Within DFT-r2SCAN, SiO2 in C2221 (-4.5% biaxial strain in the (100) plane) is found to have a lattice parameter along the a axis of 4.869 Å, a unit-cell parameter b of 8.446 Å, a c-axis lattice parameter of 7.835 Å, a theoretical density of 2.477 g/cc, an average nearest-neighbor distance of 1.602 Å and a d_min(Si–first shell) of 1.592 Å. Experimentally, SiO2 (C2221) has a = 5.034, b = 8.755, c = 8.212 Å (diffraction, on the paper's own axes). Experimentally, unstrained SiO2 (α-tridymite, C2221) has a density of 2.26 g/cm³.